Crystal & Symmetry & Case & Method & Remark & Result & observed \\
\hline
YAu5 & P4/mmm & - & HSE & - & lowest optical phonon at the zone centre (negative if imaginary) 51.87 cm⁻¹ & - \\
Cs2NaAlBr6 & Fm-3m, cubic & - & vdW-DF-cx & doubtful: it includes the strain energy of another functional's geometry & energy of formation -1.78 eV per atom & - \\
ordered Cd0.5Hg0.5Se & I-42d, tetragonal & - & PET-OMAD-S (machine-learned potential) & - & mean lattice thermal conductivity at 300 K 1.057 W/(m K); lattice thermal conductivity across the c axis at 300 K 1.064 W/(m K); lattice thermal conductivity along the c axis at 300 K 1.042 W/(m K); mean lattice thermal conductivity at 300 K with a single isotope of each element 1.060 W/(m K) & - \\
HfTa2TiN2 & Pm & - & GGA-PBEsol & - & energy of formation -1.23 eV per atom & - \\
SnGe5 & Imm2, orthorhombic & +3% biaxial strain in the (010) plane & r²SCAN & without LO-TO splitting & top optical phonon 269 cm⁻¹ & - \\
RuRhPt4Al6 & I4/mmm, tetragonal & - & PET-OMat-S (machine-learned potential) & - & volume 14.4 Å³ per atom & - \\
Nb2Pt & I4/mcm & - & HSE & - & lowest optical phonon at the zone centre (negative if imaginary) 99.21 cm⁻¹ & - \\
AlNbO4 & F-43m, cubic & on the lattice of AlVO4 & evGW0@PBEsol & - & calculated band gap 7.72 eV & - \\
CdTa3B8 & P6/mmm, hexagonal & - & HISS+SOC & doubtful: the cell isn't fully relaxed & density of states within about 0.4 eV of the Fermi level 0.217 states/eV per atom & - \\
Hf2TiRh3 & P4/mmm, tetragonal & - & r²SCAN & - & density of states within about 0.2 eV of the Fermi level 0.909 states/eV per atom; Drude plasma energy (in the basal plane) 5.312 eV; resistivity times mean free path, ρλ (in the basal plane) 7.753 10⁻¹⁶ Ω m² & - \\
LuScB2O6 & R-3, rhombohedral & +1% uniaxial strain along [0001], other dimensions held & GGA-PBEsol & without LO-TO splitting & top optical phonon 1222 cm⁻¹ & - \\
B5N4As & I-4, tetragonal & - & PET-OMAD-S (machine-learned potential) & - & elastic constant C44 316.4 GPa; Poisson's ratio (Hill average) 0.152; Vickers hardness (empirical estimate) 39.94 GPa; longitudinal speed of sound in a polycrystal 12.32 km/s; transverse speed of sound in a polycrystal 7.891 km/s; elastic Debye temperature 1335 K & - \\
LaSc2In2N5 & Imm2, orthorhombic & - & PET-OMat-S (machine-learned potential) & - & lowest optical phonon at the zone centre (negative if imaginary) -142.0 cm⁻¹ & - \\
Ti4PdPt3Ge4 & P-43m, cubic & - & r²SCAN & - & volume 17.5 Å³ per atom & - \\
Pt2ZrS4Te2 & P3m1, trigonal & - & vdW-DF3-opt2 & - & density of states within about 0.2 eV of the Fermi level 0.242 states/eV per atom & - \\
W6SiAs & Pm-3, cubic & - & HSEsol & - & volume 14.7 Å³ per atom & - \\
Al3AsSb2 & P3m1 & at 1 GPa & LDA & - & calculated band gap 0.42 eV & - \\
FeCu3 & P4/mmm, tetragonal & - & LDA & - & energy of formation 0.23 eV per atom & - \\
27R-SiC & R3m & +2% uniaxial strain along [0001] & Tersoff (force field) & - & energy relative to the unstrained cell 6.688 meV/atom; uniaxial stress, positive in tension 10.26 GPa & - \\
VGaF6 & R-3, rhombohedral & +2.25% biaxial strain in the (0001) plane, other dimensions held & r²SCAN & - & lowest optical phonon at the zone centre (negative if imaginary) 115.0 cm⁻¹ & - \\
Sc2NS & P6_3/mmc, hexagonal & - & LDA & - & density of states within about 0.2 eV of the Fermi level 0.383 states/eV per atom & - \\
Si4GeSn3 & Pmm2 & at 2 GPa & SCAN+rVV10 & - & density of states within about 0.2 eV of the Fermi level 0.026 states/eV per atom & - \\
AgSn4 & I4/mmm, tetragonal & - & r²SCAN & doubtful & density of states within about 0.2 eV of the Fermi level 0.444 states/eV per atom & - \\
B20 PtAl & P2_13, cubic & +3.6% uniaxial strain along [111], other dimensions held & AM05 & - & calculated band gap 0.00 eV & unstrained PtAl (cubic chiral B20 (FeSi type), P213): band gap 0 eV (metallic, no gap) \\
AuCdAlTe3 & Cm, monoclinic & - & GAM & - & shear modulus (Hill average) 13.27 GPa; Young's modulus (Hill average) 33.87 GPa; Poisson's ratio (Hill average) 0.276; longitudinal speed of sound in a polycrystal 2.735 km/s; transverse speed of sound in a polycrystal 1.521 km/s; elastic Debye temperature 154.6 K & - \\
HfTiSi4C6 & Cm, monoclinic & - & PET-MAD-S 1.6 (machine-learned potential) & - & lowest optical phonon at the zone centre (negative if imaginary) 149.7 cm⁻¹ & - \\
Pt3C & R-3c & - & LDA & doubtful: it includes the strain energy of another functional's geometry & energy of formation 0.40 eV per atom & - \\
HgCdTe2 & Cm & - & r²SCAN & - & lowest optical phonon at the zone centre (negative if imaginary) 19.27 cm⁻¹ & - \\
SrPt2Al9 & P6/mmm & on the lattice of SrCo2Al9 & HSE & - & calculated band gap 0.00 eV & - \\
PtSeSO8 & Cm & +0.8% biaxial strain in the (010) plane & HISS & - & calculated band gap 4.58 eV & - \\
CrP2 & P-6m2, hexagonal & - & BEEF-vdW & - & energy of formation -0.32 eV per atom & - \\
ZnSiPSb & Cc, monoclinic & -1.5% biaxial strain in the (001) plane & GGA-PBEsol & - & calculated band gap 0.82 eV & - \\